Within vdW-DF-C09, Ag3KS2 (R-3m, No. 166) is found to have a ΔHf of -0.41 eV per atom.
Within r2SCAN, AsPdPt2Te (P2_1/m, No. 11) (on the lattice of PdNi2AsTe) is found to have a density of states within about 0.2 eV of the Fermi energy of 0.534 states/eV per atom.
In3GaP4 (Amm2) (+2.25% biaxial strain in the (001) plane, other dimensions held) was studied in GLLB-SC, where its electron band mass equals 0.07 m_0.
Within r2SCAN+rVV10, In2Ir2MgNb3Ni (Amm2, No. 38) is found to have a calculated E_gap of 0.00 eV.
Within PBEsol, ScAl3N4 (P-43m) is found to have an absorption edge at α = 10 μm⁻¹ of 4.037 eV, a R(589 nm) of 18.30 %, a real part of the complex refractive index at 589 nm of 2.495, a 589 nm extinction coefficient of 0.000, a real part of the complex refractive index at 193 nm of 2.010 and a 193 nm extinction coefficient of 1.695.
Within HSE06, tetragonal YC2 (I4/mmm) is found to have a calculated E_gap of 0.00 eV. As measured, YC2 (I4/mmm) has a band gap of 0 eV (CaC2 type (C11a), body-centred tetragonal, a metal, no gap).
C4H6 (C2/m, No. 12) was studied in r2SCAN, where its electron band mass equals 0.67 m_0.
Within G0W0+BSE, CMgN2 (R-3m, No. 166) (-3% uniaxial strain along [0001], other dimensions held) is found to have a binding energy of the first direct exciton of 1.133 eV and a refractive index at λ = 589 nm from the Bethe–Salpeter equation of 1.915.
CaCs2Mn2Te4 (C2/m, No. 12) (+2.4% biaxial strain in the (010) plane) was studied in PBEsol, where its largest on-site spin moment equals 3.956 Bohr magnetons, its strain energy equals 5.095 meV/atom and its average in-plane normal stress (+ tensile, − compressive) equals 0.983 GPa.
B2Cu2S3Se (Pc, No. 7) (-1.5% uniaxial strain along [100]) was studied in HSE06, where its calculated E_gap equals 2.49 eV.
Within r2SCAN, Co3Fe3Hf4Mn2 (R-3m, No. 166) is found to have a magnetic moment per atom of 0.97 μB/atom.
Within LDA, Fe6InSb (P4/mmm, No. 123) (+1.2% biaxial strain in the (001) plane) is found to have a cell volume per atom of 12.7 Å³/atom.
CoGaNi2O6 (R3, No. 146) was studied in HSE06, where its calculated E_gap equals 1.75 eV.
Within OFR2, Se8Sn2TaTi (C2/m, No. 12) (remark: doubtful: it includes the strain energy of another functional's geometry) is found to have a ΔHf of -0.68 eV per atom.
orthorhombic-I HfO2 (Pbca) was studied in r2SCAN, where its lattice constant a equals 5.040 angstrom, its lattice constant b equals 9.970 angstrom, its cell parameter along the c axis equals 5.206 angstrom, its ρ equals 10.69 g/cm³, its average nearest-neighbour interatomic distance equals 2.069 angstrom and its shortest Hf–neighbor distance in the first coordination shell equals 2.035 angstrom. Measurements on HfO2 (Pbca) find a = 5.06, b = 10.017, c = 5.228 Å (diffraction, on the paper's own axes). Measurements on HfO2 (phase not stated) find a density of 10.2 g/cm³.
Within HSE06, As3N5 (C2/c, No. 15) is found to have a calculated Eg (direct) of 3.442 eV and a hole conductivity effective mass (directional harmonic mean) of 1.027 m_0.